Calculated properties

r2SCAN run on zinc sulfide in P3m1 finished: volume = 19.6 Å³ per atom [experiment: volume 19.78 Å³/atom (diffraction)]
rVV10 run on C5H5N3O in P-1, at 8 GPa finished: volume = 7.4 Å³ per atom [experiment: C5H5N3O (P-1) at ambient pressure: volume 9.55 Å³/atom (10 K, diffraction)]